Simulation summary

Task: estimate the r2SCAN+D3(BJ)+SOC result for a 2D sheet of monoclinic Hf3SnSe6Te2 [Cm, monoclinic] (2 ML).
Answer: density of states within about 0.2 eV of the Fermi level 0.151 states/eV per atom

Task: estimate the HSEsol result for NbPdGe [Pnma].
Answer: theoretical band gap 0.0 eV

Q: What does HISS give for an Al substitutional on Co (Al_{Co}) in rhombohedral CoAuSn6 [R-3, rhombohedral] (site fraction 1/4)?
A: The density of states within about 0.4 eV of the Fermi level is 0.334 states/eV per atom.

Q: What does GGA-PBEsol give for orthorhombic TaPd2Au [Fmmm, orthorhombic]?
A: The elastic Debye temperature is 310.5 K.

Task: estimate the rVV10 result for the (110) surface of NbCr [Pm-3m] (6.5 Å film).
Answer: work function 4.8 eV

Q: What does PBEsol+DMFT give for a (311) slab of cubic CrRh3 [Pm-3m, cubic] (t_film = 4.5 Å)?
A: The largest lasting moment of a d shell in the paramagnet is 0.907 μB, the largest instantaneous moment of a d shell is 2.259 μB and the mass enhancement of the quasiparticles is 1.452.

Task: estimate the GGA-PBEsol result for a neutral missing S atom (v_{S}) in tetragonal Cd5S4Se [I-4, tetragonal] (30-site supercell).
Answer: theoretical widest gap near the Fermi level 1.527 eV and theoretical gap between filled and empty levels 1.527 eV

Task: estimate the HSE result for a neutral missing Al atom (v_{Al}) (site 4 of 4) in monoclinic MnAl5 [P21/m, monoclinic] (Al-rich case, periodic cell with 36 atoms) (remark: doubtful: it includes the strain energy of another functional's geometry).
Answer: formation energy -3.3 eV

Q: What does r²SCAN give for a neutral Ni-on-Ir antisite defect (Ni_{Ir}) in rhombohedral IrCoNi2Al4 [R-3m, rhombohedral] (32-site supercell) (remark: doubtful: the result may have an error that comes from the set-up or the analysis)?
A: The mean outward shift of the defect site's first shell of neighbours is -0.025 Å.

Q: What does r²SCAN give for orthorhombic RhAl3 [Cmcm, orthorhombic]?
A: The density of states within about 0.4 eV of the Fermi level is 0.183 states/eV per atom.

Task: estimate the GGA-PBEsol result for a (11-20) slab of trigonal CsPdO6I [P312, trigonal] (t_film = 10.3 Å).
Answer: theoretical smallest direct gap 0.335 eV

Q: What does SG4 give for orthorhombic Ba2MgAu4Ge3 [C222, orthorhombic]?
A: The density of states within about 0.4 eV of the Fermi level is 0.449 states/eV per atom.

Q: What does r²SCAN give for As substituting for Ge (site 1 of 3) in La2Ni3MnGe4 [P-4m2] (1 in 16)?
A: The substitution energy is -0.4 eV.

Task: estimate the GGA-PBEsol result for a (110) slab of tetragonal MoMn2Al [P4/mmm, tetragonal] (t_film = 6.2 Å) (remark: doubtful).
Answer: density of states within about 0.2 eV of the Fermi level 0.860 states/eV per atom, spin polarisation near the Fermi level -49.71 % and largest spin moment on one atom 1.954 μB

Task: estimate the HISS result for a 2D sheet of rhombohedral zinc telluride (ZnTe) [R-3m, rhombohedral] (2 ML).
Answer: ionization energy 5.8 eV
Experiment gives ZnTe (F-43m) an ionisation energy of 5.79 eV.

Q: What does DFT-LDA give for the (110) surface of rock-salt SnAs [Fm-3m] (12.1 Å film) (remark: doubtful)?
A: The density of states within about 0.2 eV of the Fermi level is 0.430 states/eV per atom.

Q: What does HSE give for a (110) slab of Ti2MoMn3 (about 8 Å thick, with cobalt in place of the outermost manganese)?
A: The work function is 4.5 eV.

Q: What does r²SCAN give for a (110) slab of tetragonal TiRhCu [I4mm, tetragonal] (t_film = 11.1 Å)?
A: The surface energy is 2.0 J/m².

Task: estimate the GGA-PBEsol result for a Co substitutional on Ir (Co_{Ir}) in monoclinic Zr3Ir [C2, monoclinic] (site fraction 1/8).
Answer: substitution energy 1.4 eV

Q: What does rev-vdW-DF2 give for Mo4Ni3 [P6/mmm]?
A: The density of states within about 0.4 eV of the Fermi level is 1.156 states/eV per atom.

Q: What does HSE give for wolframite-type scandium orthotantalate?
A: The theoretical smallest direct gap is 5.837 eV.

Task: estimate the v2-sregTM result for a neutral missing Cu atom (v_{Cu}) (next to 9 Al and 3 Mo) in trigonal NbMoCu2Al8 [P312, trigonal] (36-site supercell).
Answer: density of states within about 0.4 eV of the Fermi level 0.564 states/eV per atom

Q: What does PET-OMat-S (machine-learned potential) give for Ni3Sn-type UPt3?
A: The volume is 18 Å³ per atom.
Experiment gives it a volume of 17.62 Å³/atom (diffraction).

Task: estimate the GGA-PBEsol result for trigonal CaMgPt2Al2 [P-3m1, trigonal] (remark: without LO-TO splitting).
Answer: highest zone-center phonon 348 cm⁻¹

Task: estimate the HSE result for Ti substituting for Ir in MoIr3 [P63/mmc] (1 in 18).
Answer: substitution energy -0.7 eV

Q: What does BLYP give for an In substitutional on Al (In_{Al}) (4-fold site) in monoclinic CaPtAl4 [P21/m, monoclinic] (site fraction 1/16) (remark: doubtful: it includes the strain energy of another functional's geometry)?
A: The substitution energy is 1.0 eV.

Task: estimate the HISS result for a neutral missing N atom (v_{N}) (4-fold site) in orthorhombic ZrGeSiN4 [I212121, orthorhombic] (28-site supercell).
Answer: theoretical gap between filled and empty levels 1.154 eV, net spin moment of the cell 1 μB and largest spin moment on one atom 0.084 μB

Task: estimate the GGA-PBEsol result for the (110) surface of Rh4Co5 [I4/mmm] (10.8 Å film).
Answer: mean distance to the nearest neighbour 2.449 Å, distance between the film's outermost nuclei 8.956 Å and shortest distance between two atoms 2.385 Å

Q: What does HSE give for a neutral Mo vacancy (site 3 of 3) in Mo3Rh5 [Amm2] (32-atom cell, Mo-rich) (remark: doubtful: it includes the strain energy of another functional's geometry)?
A: The formation energy is 2.7 eV.

Q: What does r²SCAN give for La3Pt4Ge2 [C2/m]?
A: The formation energy is -1.2 eV per atom.

Q: What does GGA-PBEsol give for orthorhombic Ba2CdAs2 [Ibam, orthorhombic]?
A: The volume is 32 Å³ per atom.
When Ba2CdAs2 (Cmc21) is measured, the volume is 32.18 Å³/atom (150 K, diffraction).

Task: estimate the HSE result for hexagonal Nb7Ru6B8 [P6/m, hexagonal].
Answer: density of states within about 0.4 eV of the Fermi level 0.275 states/eV per atom